Simulation summary

Ca$_2$Ti$_4$V$_2$O$_{13}$ (space group C2/m, no. 12) / PBE+U / lattice constant a 15.02 Å / lattice constant b 3.761 Å / lattice constant c 9.415 Å / β of the conventional cell 98.90 °
PbCdSSe (space group P3m1, no. 156), uniaxial [11$\bar{2}$0] strain of +1% / DFT (PBEsol) / volume 24.6 Å³/atom
T-lanthanum copper oxide (space group I4/mmm, no. 139), (001) plane strained biaxially by +1% / DFT (PBE) / volume 13.9 Å³/atom; vs lab value: unstrained La2CuO4 (Cmce): volume = 13.58 Å³/atom (diffraction)
W$_2$MoVS$_8$ (space group Pmm2, no. 25) / vdW-DF-cx / volume 17.4 Å³/atom
cubic lead(II) titanate (space group Pm$\bar{3}$m, no. 221) / DFT-LDA / volume 11.7 Å³/atom; vs lab value: PbTiO3 (P4mm): volume = 12.67 Å³/atom (158 K, diffraction)
MgZnO2 (space group Pmn21), +3% uniaxial strain along [010], other dimensions held / DFT (PBE) / calculated smallest direct gap 1.684 eV; vs lab value: MgZnO2 (alloy, P63mc): band gap = 4.5 eV (film)
Mg$_4$ZnSe$_5$ (space group C2/m, no. 12) / DFT (r2SCAN) (remark: doubtful: it includes the strain energy of another functional's geometry) / energy of formation -1.26 eV/atom
Ga3PAs2 (space group P3m1), +1.5% biaxial strain in the (0001) plane, other dimensions held / GFN1-xTB (tight binding) / lowest optical phonon at the zone centre (negative if imaginary) 47.69 cm⁻¹
orthorhombic tridymite (silicon(IV) oxide) (space group C222$_1$, no. 20), (100) plane strained biaxially by -1.6% / PET-OMat-S (machine-learned potential) / volume 15.1 Å³/atom; vs lab value: unstrained SiO2 (C2221): volume = 15.08 Å³/atom (diffraction)
HfMoSe2Te2 (space group P2/m, #10) / rev-vdW-DF2 / calculated band gap 0.00 eV
TaNb$_2$N$_3$ (space group Immm, no. 71), at 4 GPa / DFT (PBEsol) / volume 10.5 Å³/atom
CrMnB$_8$ (space group C2/m, no. 12), uniaxial [100] strain of -1.2% / DFT (PBE) / lattice constant a 7.091 Å / lattice constant b 2.904 Å / lattice constant c 7.197 Å / density 4.382 g/cm³ / mean distance to the nearest neighbour 1.784 Å / shortest distance from B to its first shell of neighbours 1.712 Å
WMoN$_2$ (space group Pmc2$_1$, no. 26) / DFT (r2SCAN) / density of states within about 0.2 eV of the Fermi level 0.346 states/eV per atom
Ga2CS (space group R3m), -1% uniaxial strain along [0001] / HSE06@PBE / calculated band gap 1.73 eV
CoAl3 (space group R-3m) / DFT (PBE) / calculated band gap 0.00 eV
Pt$_2$ReGa (space group Fm$\bar{3}$m, no. 225) / WC / density of states within about 0.2 eV of the Fermi level 1.155 states/eV per atom / mean Fermi velocity 2.878 10⁵ m/s
Sn2CSi (space group P3m1), +2.4% uniaxial strain along [0001] / DFT (PBE) / lattice constant a 3.890 Å / lattice constant c 6.758 Å / density 5.204 g/cm³ / mean distance to the nearest neighbour 2.342 Å / shortest distance from Si to its first shell of neighbours 2.529 Å / longest distance from Si to its first shell of neighbours 2.680 Å
Rb$_3$GdF$_6$ (space group Fm$\bar{3}$m, no. 225) / PBE+U / lattice constant a 9.799 Å
tungsten diarsenide (space group I4/mmm, no. 139) / MS2 / volume 17.8 Å³/atom
WMo (space group Cmme, no. 67) / DFT-LDA / transverse speed of sound in a polycrystal 3.077 km/s / elastic Debye temperature 412.6 K
Sr2PbTi3O9 (space group P4/mmm), +1% biaxial strain in the (001) plane / DFT (PBE) / volume 12.5 Å³/atom
Tl$_3$Al (space group P$\bar{6}$m2, no. 187), at 0.5 GPa / PW91 (remark: doubtful) / density of states within about 0.2 eV of the Fermi level 0.344 states/eV per atom
Al$_4$Sb$_3$As (space group Amm2, no. 38), +1.6% biaxial (001) strain at constant perpendicular cell length / PET-OMAD-S (machine-learned potential) (remark: without LO-TO splitting) / top optical phonon 337 cm-1
FeSnN$_2$ (space group P3m1, no. 156) / DFT-LDA / volume 12.5 Å³/atom
SnSi4Ge5 (space group I-4m2) / DFT (PBEsol) (remark: without LO-TO splitting) / top optical phonon 394 cm-1
HgCdSTe (space group P3m1, no. 156) / DFT-LDA / volume 29.0 Å³/atom
TaMoSe$_3$Te (space group P3m1, no. 156) / optB88-vdW / density of states within about 0.2 eV of the Fermi level 0.522 states/eV per atom
cubic lanthanum aluminium oxide / GW (G₀W₀@PBE) / calculated smallest direct gap 4.918 eV; vs lab value: LaAlO3 (perovskite, R-3c): band gap = 5.6 eV
TlSe (space group P63/mmc), +1% biaxial strain in the (0001) plane, other dimensions held / DFT (PBEsol) / density of states within about 0.2 eV of the Fermi level 0.529 states/eV per atom / mean Fermi velocity 5.518 10⁵ m/s
B2 TiZn (space group Pm$\bar{3}$m, no. 221) / DFT (PBE) / lattice constant a 3.145 Å / density 6.043 g/cm³ / mean distance to the nearest neighbour 2.724 Å; vs lab value: a = 3.146 Å (B2 (CsCl type))
Al$_3$N$_2$P (space group P3m1, no. 156) / DFT (r2SCAN) / density of states within about 0.2 eV of the Fermi level 0.091 states/eV per atom
Li$_2$Ni$_3$NbO$_8$ (space group P6$_3$mc, no. 186), (0001) plane strained biaxially by -1.5% / DFT (PBE) / largest spin moment on one atom 0.723 μB / energy relative to the unstrained cell 3.772 meV/atom / mean in-plane stress, positive in tension -3.938 GPa